DFT results

Q: What does PET-OMAD-S (machine-learned potential) give for TaW$_3$Ag (No. 8)?
A: The arithmetic mean of the Voigt and Reuss shear moduli is 75.39 GPa, the Hill-averaged Young's modulus is 204.7 GPa, the ν$_{VRH}$ is 0.358, the longitudinal sound speed in the polycrystalline material is 4.442 km/s, the transverse acoustic velocity v$_T$ in polycrystalline form is 2.089 km/s and the Debye temperature Θ$_D$ from the average sound velocity is 276.9 K.

Task: estimate the DFT-PBEsol result for Na4BaS2I2 (P4/mmm).
Answer: heat of formation -1.34 eV atom⁻¹

Q: What does DFT-PBE give for ordered Al$_{0.4}$In$_{0.4}$Ga$_{0.2}$As (No. 6) (remark: doubtful: it includes the strain energy of another functional's geometry)?
A: The ΔH$_{mix}$ relative to In$_4$GaAs$_5$ (R3m) and Al$_4$GaAs$_5$ (R3m) is 9.002 meV atom⁻¹.

Task: estimate the HSE06@PBE result for a (001)-oriented tetragonal germanium(IV) oxide surface (slab thickness = 7.2 Å).
Answer: valence band maximum below the vacuum level 8.43 eV

Task: estimate the DFT-PBE result for C at the N position (next to 6 W) in TaW$_2$N$_3$ (No. 187) (1 in every 12 substituted).
Answer: lattice constant a 2.910 Å, lattice parameter c 8.651 Å, average distance from the dopant site to its 6 nearest neighbors 2.181 Å and atomic volume change ΔΩ/Ω$_0$ 0.129 %

Task: estimate the DFT-PBEsol result for ordered Hf$_{0.5}$Zr$_{0.5}$SiSe (No. 74).
Answer: mean Hf–neighbor distance (9 nearest neighbors) 2.792 Å

Q: What does vdW-DF give for a neutral Si-on-Ge antisite (site 2 of 5) in Ge5Si (P3m1) (24-atom cell, Ge-rich) (remark: doubtful: it includes the strain energy of another functional's geometry)?
A: The E$_{form}$ is -0.68 eV.

Experiment gives bulk HfSiO4 (amorphous) a band gap of 6.0 eV.
Task: estimate the DFT-PBE result for the (110) surface plane of hafnium(IV) silicate (HfSiO$_4$) (No. 216) (slab thickness = 11.7 Å).
Answer: calculated electronic band gap 0.76 eV

Task: estimate the PBE+D3(BJ) result for ordered Hf$_{0.5}$Ti$_{0.5}$Cl$_4$ (No. 2) (remark: doubtful).
Answer: harmonic mean of the directional hole effective masses 1.924 m_0

Task: estimate the SevenNet-l3i5 (machine-learned potential) result for the (11$\bar{2}$0) surface plane of lanthanum yttriate (LaYO$_3$) (No. 156) (slab thickness = 7.6 Å).
Answer: surface energy per unit area 0.94 J/m²

Experiment gives CoSe (P4/nmm) a = 3.717, c = 5.33 Å (298 K, powder X-ray diffraction). Experiment gives CoSe (P63/mmc) a density of 7.65 g/cm³ (288 to 298 K).
Task: estimate the PBE+D3(BJ) result for cobalt monoselenide (CoSe) (No. 129).
Answer: lattice constant a 3.581 Å, lattice parameter c 5.272 Å, density 6.776 g/cm^3, avg. NN distance r$_{NN}$ 2.302 Å and mean layer spacing 5.272 Å

Q: What does PET-OMAD-S (machine-learned potential) give for B at the Ga position in ordered Ga$_{0.5}$Al$_{0.5}$N (No. 156) (1 in every 9 substituted)?
A: The substitution energy E$_{sub}$ is 0.02 eV.